DFT results

Crystal	Symmetry	Theory	Remark	Result	measured
BaRhAl4	Pmma	the RPA on formation and cohesion (on r2SCAN's orbitals)	-	formation energy by the RPA -0.57 eV per atom; cohesive energy by the RPA 3.96 eV per atom	-
YScO<sub>2</sub>	R-3m	the RPA on formation and cohesion (on r2SCAN's orbitals)	-	formation energy by the RPA -3.17 eV per atom; cohesive energy by the RPA 6.45 eV per atom	-
CuAl2-type FeGe<sub>2</sub>	-	the RPA on formation and cohesion (on r2SCAN's orbitals)	-	formation energy by the RPA 0.02 eV per atom; cohesive energy by the RPA 3.96 eV per atom	-
Sc<sub>3</sub>TiN<sub>4</sub>	Cmmm	the RPA on formation and cohesion (on r2SCAN's orbitals)	from hcp Ti	formation energy by the RPA -2.00 eV per atom	-
Nb<sub>3</sub>SiC	Cmcm	the RPA on formation and cohesion (on r2SCAN's orbitals)	-	formation energy by the RPA -0.70 eV per atom; cohesive energy by the RPA 7.19 eV per atom	-
HgCd4S5	R3m	the RPA on formation and cohesion (on r2SCAN's orbitals)	-	formation energy by the RPA -0.66 eV per atom; cohesive energy by the RPA 2.47 eV per atom	-
FeGa<sub>3</sub>	P4<sub>2</sub>/mnm	the RPA on formation and cohesion (on r2SCAN's orbitals)	-	formation energy by the RPA -0.24 eV per atom; cohesive energy by the RPA 3.34 eV per atom	formation enthalpy -99.2 kJ/mol (powder, 298 K, direct synthesis calorimetry)